DFT results

We ran DFT-PBEsol on ZrMoN2 (P-6m2) and found that its density of electronic states g(E) within roughly 0.2 eV on either side of the Fermi level is 0.408 states/eV per atom and its mean carrier speed at the Fermi energy is 4.678 10⁵ m/s.
When 2H-NbS2 (P63/mmc) (at 6 GPa) is calculated with rSCAN, the density of electronic states g(E) within roughly 0.2 eV on either side of the Fermi level is 0.804 states/eV per atom.
We ran PBE+D3(BJ) on BiI (P63/mmc) (remark: doubtful) and found that its density of electronic states g(E) within roughly 0.2 eV on either side of the Fermi level is 1.047 states/eV per atom.
We ran DFT-PBEsol on cubic SrRuO3 (Pm-3m) and found that its density of electronic states g(E) within roughly 0.2 eV on either side of the Fermi level is 0.594 states/eV per atom, its degree of spin polarisation around E_F is 8.92 % and its highest spin magnetic moment among all atomic sites is 0.729 Bohr magnetons. Experimentally, SrRuO3 (Pnma) has an ordered moment of 1.4 μB (for Ru, neutron powder diffraction).